An atomically thin sheet of ordered GeSe0.5Te0.5 (-0.75% biaxial strain in its plane) was studied in GW (G₀W₀@r²SCAN), where its computed minimum direct band gap equals 0.974 eV.

Within DD-RSH-CAM, triclinic C5H6N2O5 in P-1 (at 1 GPa) is found to have a computed minimum direct band gap of 5.280 eV.

Within CAM-B3LYP, monoclinic C6H5NO3 in P2_1/m (at 2 GPa) is found to have a computed minimum direct band gap of 6.900 eV.

thortveitite-type indium disilicate was studied in hybrid DFT (HSE06), where its computed minimum direct band gap equals 4.810 eV and its hole effective mass (harmonic mean over directions) equals 1.704 m0.

Ag2GeS3 in Cmc21 was studied in LC-ωPBE, where its computed minimum direct band gap equals 6.971 eV. As measured, it has a smallest direct gap of 2.13 eV (powder, UV-vis diffuse reflectance).

monoclinic Cs2SiS3 in C2/m (+3% uniaxial strain along [100]) was studied in hybrid DFT (HSE06), where its computed minimum direct band gap equals 4.084 eV, its elastic strain energy equals 1.929 meV/atom and its uniaxial stress (+ tensile, − compressive) equals 0.607 GPa.

Within evGW0@PBEsol, CSe2 in Pa-3 (at 1.5 GPa) is found to have a computed minimum direct band gap of 3.981 eV.

monoclinic C18H16S2 in P2_1/c was studied in HSEsol, where its computed minimum direct band gap equals 3.476 eV.